Calculated properties

At the PET-OMat-S (machine-learned potential) level, Al2NiRh (P4/mmm, #123) (remark: without LO-TO splitting) shows a highest zone-center phonon of 349 cm⁻¹.
According to GGA-PBE, Sn4SSeTe2 (P2/m, #10) (remark: without LO-TO splitting) has a highest zone-center phonon of 144 cm⁻¹.
According to GGA-PBEsol, Na2HCl (R-3m, #166) (ε_biax = -2.4% in the (0001) plane) (remark: without LO-TO splitting) has a highest zone-center phonon of 682 cm⁻¹.
According to MACE-MPA-0 (machine-learned potential), Th2Au (I4/mcm) (remark: without LO-TO splitting) has a highest zone-center phonon of 114 cm⁻¹.
At the GGA-PBEsol level, dihafnium nitride (P42/mnm, #136) (remark: without LO-TO splitting) shows a highest zone-center phonon of 576 cm⁻¹.
At the MACE-MPA-0 (machine-learned potential) level, CoCrF2Cl2 (Cmmm, #65) (remark: without LO-TO splitting) shows a highest zone-center phonon of 361 cm⁻¹.
In experiments on unstrained HfO2 (monoclinic, P21/c), the highest zone-centre phonon is 774 cm⁻¹ (highest Raman-active mode, Raman spectroscopy). At the GGA-PBEsol level, tetragonal hafnium dioxide (ε_biax = +1.6% in the (001) plane, all other strains zero) (remark: without LO-TO splitting) shows a highest zone-center phonon of 645 cm⁻¹.
According to PET-OMat-S+D3(BJ) (machine-learned potential), Sr3AsCl3 (Pm-3m) (remark: without LO-TO splitting) has a highest zone-center phonon of 182 cm⁻¹.
At the GGA-PBEsol level, MoTaC2 (P4/mmm, #123) (remark: without LO-TO splitting) shows a highest zone-center phonon of 612 cm⁻¹.
At the RPBE level, SrAuAs (P63/mmc) (remark: without LO-TO splitting) shows a highest zone-center phonon of 142 cm⁻¹.
As measured, unstrained BaTiO3 (P4mm) has a highest zone-centre phonon of 515 cm⁻¹ (single crystal, Raman). At the GGA-PBEsol level, tetragonal BaTiO3 (P4mm) (on the lattice of PbTiO3) (remark: without LO-TO splitting) shows a highest zone-center phonon of 568 cm⁻¹.
According to PET-OMat-S (machine-learned potential), V2TiLiO6 (Cm, #8) (remark: without LO-TO splitting) has a highest zone-center phonon of 695 cm⁻¹.